formula	space group	case	method	remark	result	experiment
GeSi	Cm	arsenic substituting for germanium (As_Ge) (next to 3 Ge and 1 Si), substitution level 1/18	DFT (PBE)	-	unit cell dimension a 13.16 Å; b-axis length 3.963 Å; lattice constant c 5.625 Å; average of the 4 shortest interatomic distances from the doping site 2.511 Å; ΔV_atom/V_atom -0.026 %	-
TeO2	P43212	neutral Te vacancy, 24-atom cell, Te-rich	DFT (PBE)	-	E_f 5.24 eV	-
(100) tin antimonide surface	I-4m2	15.1-Å-thick slab	DFT (PBE)	-	work function 4.22 eV	-
O4SiSn	P2	vanadium substituting for tin (site 2 of 2), substitution level 1/6	DFT (PBE)	-	total spin moment per cell 0.927 μ_B; maximum site-projected spin moment 0.682 μ_B	-
CdLi3	Fm-3m	-	DFT (PBE)	doubtful: it includes the strain energy of another functional's geometry	heat of formation -0.18 eV per atom	-
Bi2SbGaTe6	Cm	-	rev-vdW-DF2	doubtful	electronic density of states near the Fermi level (within about 0.2 eV) 0.156 states/eV per atom	-
In2Ga3Sb5	Imm2	(100) surface, 8.9 Å film	HSE06 hybrid DFT	-	E_vac − E_CBM 3.73 eV	-
(11-20) CdHgSTe surface	P3m1	4.4-Å-thick slab	DFT (PBEsol)	-	E_vac − E_CBM 3.58 eV	-
(001) C11b CuHf2 surface	-	11.2-Å-thick slab	r2SCAN meta-GGA	doubtful: it includes the strain energy of another functional's geometry	surface energy σ 2.82 J m⁻²	-
HSi3	-	two-dimensional structure, F substitution at the outermost H sites	TPSS	-	theoretical minimum vertical band gap 1.213 eV	-
Ga3Hf5	P6_3/mcm	neutral hafnium monovacancy (V_Hf) (15-fold site), 32-site supercell, μ_Ga at the Ga-rich limit	MS2	doubtful: it includes the strain energy of another functional's geometry	E_f 3.00 eV	-
rock-salt ZrN	Fm-3m	(110) surface, 4.9 Å film	DFT (PBE)	-	electronic density of states near the Fermi level (within about 0.2 eV) 0.625 states/eV per atom	-
(11-20) CdMg2O4Zn surface	R3m	4.7-Å-thick slab	MACE-MPA-0+D3(BJ) (machine-learned potential)	-	surface energy σ 1.80 J m⁻²	-
(001) CHf3N2 surface	Immm	14.5-Å-thick slab	r2SCAN meta-GGA	-	electronic density of states near the Fermi level (within about 0.2 eV) 0.335 states/eV per atom	-
(010) TiW surface	Cmmm	11.3-Å-thick slab	DFT (PBE)	-	work function 4.12 eV	-
AgMg	R-3m	-	DFT (PBEsol)	-	mean atomic volume 18.1 Å³ per atom	AgMg (Pm-3m): volume = 18.16 Å³/atom (diffraction)